Simulation summary

* HfTiZr₂O₈ (hafnium titanium zirconium oxide) (C222): DFT (PBEsol) average distance between Ti and its 6 nearest neighbours 1.978 Å
* ordered Sn₀.₅Ge₀.₅O₂ (P2₁/c), (001) facet, 4.9 Å slab: hybrid DFT (HSE06) calculated smallest direct gap 2.548 eV
* TiSiO₄ (titanium orthosilicate) (Cmmm), Ta on the Ti site, sublattice concentration 1/4: LAK (remark: doubtful: it includes the strain energy of another functional's geometry) substitution energy 1.0 eV
* 1T-HfS2 (P-3m1), sheet, 3 layers: PBE+D3(BJ) mean distance to the closest neighbouring atom 2.537 Å, thickness d from the bottommost to the topmost atom 14.46 Å, mean interlayer d-spacing 5.771 Å
* FeB-type hafnium monosilicide, Zr on the Hf site, sublattice concentration 1/16: r2SCAN+D3(BJ)-ATM (remark: doubtful: it includes the strain energy of another functional's geometry) substitution energy -0.2 eV
* GeSi₅C₆ (P3m1), neutral H at an interstitial site, 48-atom simulation cell, with respect to the elemental phases: DFT (PBE) E_f 2.6 eV
* zinc blende aluminum monophosphide (F4̄3m): DFT (PBE) calculated band gap 1.6 eV [observed: band gap = 2.45 eV (300 K, indirect absorption edge)]
* monoclinic GaAlO3 (C2/m), (110) surface, 5.8 Å film: DFT (PBE) conduction band minimum below the vacuum level 4.0 eV
* NbBiCl (P3m1), sheet, 3 layers: DFT (LDA) electron work function 4.1 eV
* Sr₂ZrTiO₆ (strontium zirconium titanium oxide) (I4/m), (100) facet, 11.2 Å slab: DFT (PBEsol) conduction band minimum below the vacuum level 3.1 eV
* TaAs₂ (tantalum diarsenide) (C2/m): optB88-vdW (remark: doubtful: it includes the strain energy of another functional's geometry) formation energy per atom -0.4 eV atom⁻¹
* PdPtSi (palladium platinum silicide) (P6̄2m): DFT (PBEsol) formation energy per atom -0.7 eV atom⁻¹